Calculated properties

Formula; Symmetry; System; Theory; Remark; Result; lab value
zirconium aluminum gallium nitride Zr6AlGa2N3; C2/m; -; HSEsol; -; average DOS within approximately ±0.4 eV of the Fermi level 0.292 states/eV per atom; -
Ti-Cr compound Ti4Cr; I4/m; +1.5% (001) biaxial strain; CHGNet 0.3.0 (machine-learned potential); -; "strain energy 1.815 meV per atom; average in-plane stress (tensile positive) 1.250 GPa"; -
magnesium zinc oxide Mg2ZnO3; P3m1; at 12 GPa; DFT (r2SCAN); -; calculated VBM–CBM gap 2.69 eV; -
calcium hafnium fluoride CaHfF6; C2/m; -; DFT (r2SCAN); -; "frequency of the lowest Γ-point optical mode (negative values denote imaginary frequencies) 16.05 cm⁻¹; average high-frequency dielectric constant 1.875; long-wavelength index of refraction (isotropic average) 1.369"; -
Al5P4As; I-4m2; -; DFT (PBEsol); without LO-TO splitting; ω_max(Γ) 466 cm⁻¹; -
Cu4Ni; C2/m; on the lattice of Cu4Al; hybrid DFT (HSE06); -; average DOS within approximately ±0.2 eV of the Fermi level 0.310 states/eV per atom; -
Sc2HfCu; P4/mmm; -; vdW-DF-cx; -; frequency of the lowest Γ-point optical mode (negative values denote imaginary frequencies) 105.6 cm⁻¹; -
RbBa2O6At; R-3; -; HISS+SOC; -; volume per atom 18.2 Å³/atom; -
yttrium lead germanide Y4Pb7Ge; Cm; -; MACE-MPA-0 (machine-learned potential); -; compression modulus 52 GPa; -
NbOClBr2; C2; -2.4% uniaxial strain along [100], other dimensions held; r2SCAN+D3(BJ); -; "average nearest-neighbor distance 2.193 Å; shortest Nb nearest-neighbour distance 1.779 Å; largest Nb–ligand distance in the first coordination shell 1.779 Å"; -
B2 PdCu; Pm-3m; -; rSCAN; -; volume per atom 13.3 Å³/atom; volume 13.34 Å³/atom (diffraction)
Mg-La-Ag compound Mg4LaAg; P4/mmm; -; hybrid DFT (HSE06); -; frequency of the lowest Γ-point optical mode (negative values denote imaginary frequencies) 65.15 cm⁻¹; -